DFT results

At the r²SCAN level, a (1 0 0) slab of cesium potassium cadmium fluoride CsK₂CdF₅ (No. 71) (t_film = 8.7 Å) shows an electron affinity of 1.1 eV. At the r2SCAN+D3(BJ) level, vanadium-site molybdenum in A15 V₃Pd (16.7% Mo-doped) shows a density of states within about 0.4 eV of the Fermi level of 1.192 states/eV per atom. At the HSE level, a (1 0 0)-oriented ZrCoBC surface (No. 129) (t_film = 5.0 Å) (remark: doubtful: it includes the strain energy of another functional's geometry) shows a surface energy of 3.1 J/m2. According to HSE03, Sr2PbO4-type cadmium stannate has a calculated widest gap near the Fermi level of 1.867 eV and a calculated gap between filled and empty levels of 1.867 eV. According to HSE, a (11-20)-oriented film of Ga₄N₃P (film thickness ~8 Å, plane indexed on the ordered lattice, As replacing the outermost P atoms) has a calculated band gap of 1.3 eV. In the lab, Y2O3 (monoclinic, C2/m) shows a mean surface energy of 2.78 J/m² (surface enthalpy). At the GGA-PBEsol level, a (0 0 1)-oriented B-type yttrium oxide surface (t_film = 14.0 Å) shows a surface energy of 2.3 J/m2. At the vdW-DF-cx level, a (0 1 0) slab of TlF₃ (thallium(III) fluoride) (No. 62) (t_film = 10.6 Å) (remark: doubtful: it includes the strain energy of another functional's geometry) shows a surface energy of 0.4 J/m2. Measurements on Au3Cu (Pm-3m) find a volume of 15.58 Å³/atom (diffraction). According to EAM (force field), Au3Cu (Pmmn) has a volume of 16 Å³/atom. According to HSE, a (0 1 0) slab of VPd₅ intermetallic (No. 65) (t_film = 22.8 Å) has a calculated band gap of 0.0 eV. According to GGA-PBEsol, a (1 0 0) slab of Fe₂PdNi₂ intermetallic (No. 127) (t_film = 13.5 Å) has a calculated band gap of 0.0 eV. At the r2SCANh level, zinc-site manganese in kesterite Cu₂ZnGeTe₄ (1 of 4 replaced) shows a calculated widest gap near the Fermi level of 0.568 eV, a calculated gap between filled and empty levels of 0.568 eV, a net spin moment of the cell of 5 μB and a largest spin moment on one atom of 4.523 μB. According to GGA-PBEsol, a (0 1 0) slab of ZrTiO₄ (zirconium titanate) (No. 13) (t_film = 10.2 Å) has a surface energy of 0.7 J/m2.